With DFT (PBE), we obtain for cubic perovskite PbHfO<sub>3</sub> (pressurized to 16 GPa) a V/N of 13 Å^3/atom. Experiment gives PbHfO3 (Pbam) at ambient pressure a volume of 14.12 Å³/atom (diffraction).